{"formula": "tellurite (tellurium(IV) oxide)", "case": "nanosheet, 1 layer", "xc": "DFT (r2SCAN)", "ionization potential (IP) [eV]": 6.23}
{"formula": "Al4PAs2Sb", "sg": "Pmm2", "case": "neutral Sb vacancy, 32-atom cell", "xc": "mBJ", "net spin magnetization integrated over the cell [μB]": 1}
{"formula": "TaAsP", "sg": "P2/m", "xc": "DFT-PBE", "volume [Å3/atom]": 17.2}
{"formula": "ferroelectric lithium metaniobate", "sg": "R3c", "xc": "MACE-MPA-0+D3(BJ) (machine-learned potential)", "volume [Å3/atom]": 10.8, "experiment": "volume 10.62 Å³/atom (diffraction)"}